Calculated properties

1. tetragonal AlNbO₄ [No. 119]: hybrid DFT (HSE06) calculated E_gap 3.19 eV
2. Mg2HgZnSe4 [P3m1]: rev-vdW-DF2 calculated E_gap 0.54 eV
3. tetragonal Cu₂HgSnS₄ [No. 121], -2.4% strain along the [100] axis, no transverse cell relaxation: DFT-PBEsol calculated E_gap 0.00 eV; vs lab value: unstrained Cu2HgSnS4 (I-42m): band gap = 0.9 eV (powder, diffuse reflectance)
4. MgBePb2As4 [I-4]: hybrid DFT (HSE06) calculated E_gap 0.38 eV
5. TiAl3-type VPt₃, uniaxial [110] strain of +0.75%: WC calculated E_gap 0.00 eV
6. tetragonal CrRh₄ [No. 87]: PBEsol+DMFT calculated E_gap 0.00 eV
7. rhombohedral ZnHfO₃ [No. 161]: r2SCAN+rVV10 calculated E_gap 4.23 eV
8. cubic Ra₂LaMoO₆ [No. 225], -1.5% (001) biaxial strain, out-of-plane dimension fixed: hybrid DFT (HSE06) calculated E_gap 0.00 eV
9. monoclinic Cu₂MgSiSe₂Te₂ [No. 5]: HISS+SOC calculated E_gap 2.21 eV
10. tetragonal Ca₂CdNSb [No. 123], cell parameters taken from Ca₂ZnNSb: optB86b-vdW calculated E_gap 0.00 eV
11. monoclinic InGaTe₃ [No. 11]: HSE06+D3(BJ) calculated E_gap 0.48 eV
12. stannite Cu2CdGeSe4 [I-42m], -0.8% uniaxial strain along [100]: hybrid DFT (HSE06) calculated E_gap 0.89 eV; vs lab value: unstrained Cu2CdGeSe4 (stannite, I-42m): band gap = 1.29 eV (300 K, indirect)
13. tetragonal CaAu₂InS₄ [No. 121]: r2SCAN+D3(BJ) calculated E_gap 0.00 eV
14. AgCu2Sn [I-4m2]: LDA (VWN) calculated E_gap 0.00 eV
15. V3W5 [Im-3m], on the lattice of Nb3W5: hybrid DFT (HSE06) calculated E_gap 0.00 eV
16. cubic LiHfRhGe [No. 216]: DD-RSH-CAM calculated E_gap 1.86 eV
17. orthorhombic Ba₃SeTe₂ [No. 71]: hybrid DFT (HSE06) calculated E_gap 2.39 eV
18. B2 CoGa [Pm-3m], at 9 GPa: hybrid DFT (HSE06) calculated E_gap 0.00 eV
19. cubic LiPdP [No. 216], cell parameters taken from CuPdP: hybrid DFT (HSE06) calculated E_gap 0.00 eV
20. tetragonal Ca₁₀CuAg [No. 139], (110) plane strained biaxially by +1.2%: HISS calculated E_gap 0.00 eV
21. tetragonal K₂Li₂SeTe [No. 99]: hybrid DFT (HSE06) calculated E_gap 3.24 eV
22. CsRbH2Se2 [P1]: hybrid DFT (HSE06) calculated E_gap 3.62 eV
23. hexagonal YZn₂Al₃ [No. 191]: DFT (r2SCAN) calculated E_gap 0.00 eV
24. tetragonal NaBeAs [No. 129]: rSCAN calculated E_gap 1.77 eV
25. Ca2Cu2Sn [Cmmm], on the lattice of Y2Cu2Sn: hybrid DFT (HSE06) calculated E_gap 0.00 eV
26. orthorhombic ZnSiO₃ [No. 38]: GW (G0W0 from r2SCAN) calculated E_gap 5.82 eV
27. orthorhombic HfTaNbC₃ [No. 44], uniaxial [100] strain of -1.5%: DFT-PBEsol calculated E_gap 0.00 eV
28. monoclinic Ag₃PdNi [No. 10]: HSE12 calculated E_gap 0.00 eV
29. tetragonal BaGa₃Mg [No. 107]: DFT (r2SCAN) calculated E_gap 0.00 eV
30. tetragonal Ag₄Au₂TaNbS₈ [No. 115]: AM05 calculated E_gap 1.30 eV
31. YTi2N3 [P-3m1], on the lattice of YHf2N3: hybrid DFT (HSE06) calculated E_gap 0.00 eV
32. half-Heusler TiIrSb [F-43m]: DFT (LDA) calculated E_gap 0.78 eV; vs lab value: optical gap = 2.4 eV (diffuse reflectance)